DFT results

crystal	space group	case	theory	remark	bulk modulus [GPa]	expt.
Tl₃AsSe₃	R3m	-	revPBE, Reuss's bound, as under hydrostatic pressure	it relaxed far from the starting structure	2	-
LiI	Fm-3m	-	DFT (PBEsol)	-	23	bulk modulus = 19.16 GPa (rock salt, single crystal, 295 K, adiabatic, ultrasonic pulse)
hP12-WB₂	-	-	DFT (PBEsol)	-	338	bulk modulus = 349 GPa (powder, ultrasonic)
MAX-phase Ti₂GeC	-	-	DFT (LDA)	-	179	bulk modulus = 211 GPa (MAX phase)
diopside (CaMgSi₂O₆)	-	-	r2SCAN0, Reuss's bound, as under hydrostatic pressure	-	117	bulk modulus = 113 GPa (clinopyroxene, elasticity measurement)
InVO4	Cmcm	-	vdW-DF2	-	74	bulk modulus = 69 GPa (CrVO4-type)
RuO₂	Pa3̄	-	r2SCAN+rVV10	-	272	bulk modulus = 399 GPa (cubic Pa-3)
otavite (CdCO3)	R-3c	-	SCAN	-	107	bulk modulus = 97 GPa
KAl3(SO4)2(OH)6	R-3m	-	hybrid DFT (HSE06)	-	56	-
orthorhombic CsPbBr₃	-	-	optB88-vdW	it relaxed far from the starting structure	18	bulk modulus = 15.5 GPa
tetragonal rutile SnO₂	-	-	DFT (r2SCAN)	-	206	bulk modulus = 205 GPa
hcp Mg	P63/mmc	-	r2SCAN0	-	40	bulk modulus = 34.6 GPa (hexagonal, single crystal, from elastic constants)
Mo₂N	I4₁/amd	-	r2SCAN0	-	354	Mo2N (phase not stated): bulk modulus = 301 GPa
Ti₃AlC₂ MAX phase	-	r2SCAN-optimized structure	RPA	-	162	bulk modulus = 165 GPa (295 K)
Rh	-	-	rev-vdW-DF2	-	274	bulk modulus = 264 GPa (fcc, ultrasound)
C15 NbCr₂	-	-	optB86b-vdW	-	238	bulk modulus = 229.4 GPa (experiment quoted from Chu et al. 1995)